DFT results

zinc-blende InP (F-43m) / DFT-PBE / average volume per atom 26.7 Å³/atom; vs experimental value: volume = 25.03 Å³/atom (diffraction)
LaLuAl2O6 (P-3m1), at 3 GPa / DFT-r2SCAN / average volume per atom 12.2 Å³/atom
WSSe (R3m) / DFT (LDA) / average volume per atom 18.3 Å³/atom
Ni$_{2}$Cu$_{5}$ (C2/m), (001) biaxial strain, ε = +2.4% / EAM (force field) / average volume per atom 11.9 Å³/atom
LaYO3 (P3m1) / DFT-PBE / average volume per atom 15.2 Å³/atom
CoCu (C2/m) / DFT-PBEsol / average volume per atom 10.9 Å³/atom
LaGaTe2H2 (Pmm2) / DFT-PBEsol / average volume per atom 20.4 Å³/atom
Co4N (Pm-3m), +1.6% uniaxial strain along [111] / DFT-PBEsol / average volume per atom 9.9 Å³/atom
FePtPdNi (Cmmm), (001) biaxial strain, ε = -0.75% / DFT-PBE / average volume per atom 13.6 Å³/atom
Sn3Ge5 (Pm), at 2 GPa / GFN1-xTB (tight binding) / average volume per atom 26.3 Å³/atom
Cd$_{3}$ZnSe$_{4}$ (P-43m) / DFT-PBE / average volume per atom 28.2 Å³/atom
TiSnS3Se (P3m1), -3% biaxial strain in the (0001) plane / PET-OMat-S+D3(BJ) (machine-learned potential) / average volume per atom 20.4 Å³/atom